Computed values

Task: estimate the DFT-r2SCAN result for trigonal Co₂AlGe₂ (P3̄m1).
Answer: wavenumber of the lowest-lying optical phonon at the Brillouin zone centre (negative if imaginary) 150.1 cm-1

Task: estimate the DFT-r2SCAN result for ZrAl2Mn3 (P4/mmm).
Answer: density 5.458 g cm⁻³, average nearest-neighbor distance ⟨dNN⟩ 2.689 Å, unit-cell edge length a 3.122 Å, lattice constant c 9.678 Å and average nearest-neighbor distance at the 14-coordinate Zr site 3.040 Å

Task: estimate the DFT-HSE06 result for monoclinic ordered AgBTeS₀.₅Se₀.₅ (C2).
Answer: volume 21 Å³ per atom

As measured, InN (F-43m) has a highest zone-centre phonon of 457 cm⁻¹ (film, Raman scattering).
Task: estimate the SevenNet-l3i5 (machine-learned potential) result for rock-salt indium nitride (Fm3̄m) (remark: without LO-TO splitting).
Answer: highest-frequency Γ mode without LO–TO splitting 263 cm-1